Compound, Space group, Theory, Remark, Result, experimental value
ZnCr3N, P-4m2, DFT (r2SCAN), -, maximum atomic magnetic moment μ_max 2.52 Bohr magnetons; magnetization 0.00 T; Fermi-level spin polarization magnitude 0.00 %; energy of the lowest non-ferromagnetic order relative to the ferromagnetic state -276 meV per magnetic atom, -
NbTa10MnCa8Tl4O39, P1, r²SCAN+U, the magnetic order is undecided, maximum atomic magnetic moment μ_max 3.24 Bohr magnetons; magnetization 0.05 T; energy of the lowest non-ferromagnetic order relative to the ferromagnetic state 0.0 meV per magnetic atom, -
ordered Co3Ge0.5Si0.5, P-6m2, DFT (r2SCAN), -, maximum atomic magnetic moment μ_max 1.50 Bohr magnetons; magnetization 1.10 T; Fermi-level spin polarization magnitude 35 %; energy of the lowest non-ferromagnetic order relative to the ferromagnetic state 10 meV per magnetic atom, -
CoZr3CsP2Se2, P3m1, DFT (r2SCAN), the magnetic order is undecided, maximum atomic magnetic moment μ_max 0.16 Bohr magnetons; magnetization 0.00 T; Fermi-level spin polarization magnitude 0.00 %; energy of the lowest non-ferromagnetic order relative to the ferromagnetic state 0.0 meV per magnetic atom, -
SnCoDy, Pnma, DFT (r2SCAN), 4f moments left out, maximum atomic magnetic moment μ_max 1.62 Bohr magnetons; magnetization 0.00 T; Fermi-level spin polarization magnitude 0.00 %; energy of the lowest non-ferromagnetic order relative to the ferromagnetic state -60 meV per magnetic atom, -
β-iron monoboride, Pnma, DFT (r2SCAN), -, maximum atomic magnetic moment μ_max 2.19 Bohr magnetons; magnetization 0.00 T; Fermi-level spin polarization magnitude 0.00 %; energy of the lowest non-ferromagnetic order relative to the ferromagnetic state -11 meV per magnetic atom, "ordered moment = 1.1 μB (for Fe, 4 K, magnetisation), saturation moment per atom = 0.549 μB (powder, magnetometry)"
Mo3InO6, P1, DFT (r2SCAN), -, maximum atomic magnetic moment μ_max 0.50 Bohr magnetons; magnetization 0.00 T; energy of the lowest non-ferromagnetic order relative to the ferromagnetic state -1.9 meV per magnetic atom, -
Pt4Co5Mn, C2, DFT (r2SCAN), -, maximum atomic magnetic moment μ_max 3.74 Bohr magnetons; magnetization 1.36 T; Fermi-level spin polarization magnitude 42 %; energy of the lowest non-ferromagnetic order relative to the ferromagnetic state 12 meV per magnetic atom, -